Simulation summary

compound  symmetry  system  measured  method  remark  result
Pt$_{7}$Ag  #225  neutral H in an interstitial position (H$_{\mathrm{i}}$), 32-atom cell, Pt-rich growth conditions  -  LDA  doubtful: it includes the strain energy of another functional's geometry  defect formation energy 0.03 eV
MoRu$_{2}$ (110) surface  #12  10.5 Å thick film  -  r2SCAN+SOC  doubtful: it includes the strain energy of another functional's geometry  surface energy 3.13 J/m²
Mg$_{2}$PtAl (0001) surface  #194  12.9 Å thick film  -  PBEsol  doubtful  work function 3.10 eV
MnFeCo$_{4}$Ni$_{4}$  #25  -  -  PBEsol  doubtful  energy of formation 0.01 eV per atom
AgCu$_{5}$ (010) surface  #38  3.9 Å thick film  -  HISS  -  density of states within about 0.2 eV of the Fermi level 0.220 states/eV per atom
Sr3CuSn3  P-1  neutral Sn vacancy (next to 3 Cu), 28-atom cell, from the pure elements  -  PBEsol  -  defect formation energy 1.75 eV
Cd$_{3}$B$_{2}$O$_{6}$  #2  neutral Cd vacancy defect (Vac$_{\mathrm{Cd}}$) (site 3 of 3), 44 atoms/cell  -  r²SCAN  -  net spin moment of the cell 2 μB; largest spin moment on one atom 0.387 μB
CaY$_{2}$Cu$_{6}$ (10-10) surface  #191  18.8 Å thick film  -  r²SCAN  -  surface energy 1.39 J/m²
KLuW2O8  C2/c  -  a = 10.576, b = 10.214, c = 7.487 Å (single crystal, single-crystal X-ray diffraction, on the paper's own axes)  r²SCAN  -  lattice constant a 10.63 Å; lattice constant b 10.25 Å; lattice constant c 7.480 Å
YNiB$_{4}$  #139  -  -  LDA  doubtful: it includes the strain energy of another functional's geometry  energy of formation -0.62 eV per atom
Hf6In2S  Fm-3m  -  -  PBEsol  -  volume 21.0 Å³ per atom
Ba$_{2}$Pt$_{2}$In (010) surface  #15  6.2 Å thick film  -  HSE06  doubtful: it includes the strain energy of another functional's geometry  surface energy 0.69 J/m²